First-principles data

PBE run on NaTiNBr (R3m) finished: mean magnitude of the group velocity on the Fermi surface = 1.667 10⁵ m/s, largest local spin magnetic moment μ_spin = 0.821 μB
PBE run on delafossite CoPtO2, -2.25% biaxial strain in the (0001) plane, other dimensions held finished: mean magnitude of the group velocity on the Fermi surface = 5.680 10⁵ m/s, half-trace of the in-plane stress tensor (compression negative) = -12.38 GPa
PBEsol run on Bi2GaTl (P4/mmm), on the lattice of TlInBi2 (remark: doubtful) finished: mean magnitude of the group velocity on the Fermi surface = 6.196 10⁵ m/s
r2SCAN run on AuCu3-type Sn3Y, -2.4% uniaxial strain along [111] finished: mean magnitude of the group velocity on the Fermi surface = 7.513 10⁵ m/s, strain energy Es = 3.103 meV atom⁻¹, uniaxial tensile stress (negative in compression) = -1.623 GPa
PBEsol+SOC run on rock-salt InP (Fm-3m) (remark: doubtful) finished: mean magnitude of the group velocity on the Fermi surface = 7.336 10⁵ m/s
TPSS run on MoTiN2 (P-3m1) finished: mean magnitude of the group velocity on the Fermi surface = 3.628 10⁵ m/s
PBE run on PtNi (Pm-3m), on the lattice of NiHg (remark: doubtful) finished: mean magnitude of the group velocity on the Fermi surface = 2.448 10⁵ m/s
PBE run on WC (Fm-3m) (remark: doubtful) finished: mean magnitude of the group velocity on the Fermi surface = 7.345 10⁵ m/s, Young's modulus (Voigt–Reuss–Hill average) = 435.2 GPa, elastic constant C11 = 738.6 GPa [experiment: WC (P-6m2): Young's modulus = 695 GPa]
PBE run on Bi2PbCd (P-4m2), on the lattice of CdGeBi2 (remark: doubtful) finished: mean magnitude of the group velocity on the Fermi surface = 6.540 10⁵ m/s
r2SCAN run on CuAl (R-3m), +1% biaxial strain in the (10-10) plane (remark: doubtful) finished: mean magnitude of the group velocity on the Fermi surface = 8.000 10⁵ m/s
PBE run on LiAsSe2 (P4/mmm) finished: mean magnitude of the group velocity on the Fermi surface = 3.486 10⁵ m/s
r2SCAN run on alpha-NiS (P6_3/mmc), +1.2% biaxial strain in the (11-20) plane (remark: doubtful) finished: mean magnitude of the group velocity on the Fermi surface = 3.547 10⁵ m/s
revPBE+SOC run on hcp La (P6_3/mmc), +3% biaxial strain in the (0001) plane, other dimensions held (remark: doubtful) finished: mean magnitude of the group velocity on the Fermi surface = 3.485 10⁵ m/s
LDA run on HfMoN2 (P-3m1) finished: mean magnitude of the group velocity on the Fermi surface = 3.887 10⁵ m/s
PBEsol run on CoNiO2 (R-3m), on the lattice of PtCoO2 finished: mean magnitude of the group velocity on the Fermi surface = 1.547 10⁵ m/s, largest local spin magnetic moment μ_spin = 0.520 μB
LDA run on IrMnTi2 (P4/mmm), on the lattice of Ti2MnCo (remark: doubtful) finished: mean magnitude of the group velocity on the Fermi surface = 4.347 10⁵ m/s
TPSS run on HfN (P63/mmc) (remark: doubtful) finished: mean magnitude of the group velocity on the Fermi surface = 5.058 10⁵ m/s
LDA run on SiCu3 (Pm-3m) (remark: doubtful) finished: mean magnitude of the group velocity on the Fermi surface = 10.29 10⁵ m/s
MS2 run on Ir3In (Pm-3m) (remark: doubtful) finished: mean magnitude of the group velocity on the Fermi surface = 3.223 10⁵ m/s
PBEsol run on rock-salt CdSe finished: mean magnitude of the group velocity on the Fermi surface = 4.520 10⁵ m/s, shear modulus (VRH average) = 31.02 GPa, Young's modulus (Voigt–Reuss–Hill average) = 81.47 GPa, total energy per atom referenced to the wurtzite (B4) structure = 96.07 meV atom⁻¹ [experiment: CdSe (P63mc): shear modulus = 15.29 GPa (polycrystal, 295 K, from pulse-echo speeds of sound), Young's modulus = 50 GPa]
rev-vdW-DF2 run on AlAg (P-3m1) (remark: doubtful) finished: mean magnitude of the group velocity on the Fermi surface = 7.228 10⁵ m/s
PBE run on CdPbSTe (Pmm2) finished: mean magnitude of the group velocity on the Fermi surface = 5.864 10⁵ m/s
LDA run on CrPtO2 (R-3m) (remark: not the ground state) finished: mean magnitude of the group velocity on the Fermi surface = 4.362 10⁵ m/s, largest local spin magnetic moment μ_spin = 2.691 μB
PBE run on CsCl-type AlIr finished: mean magnitude of the group velocity on the Fermi surface = 3.784 10⁵ m/s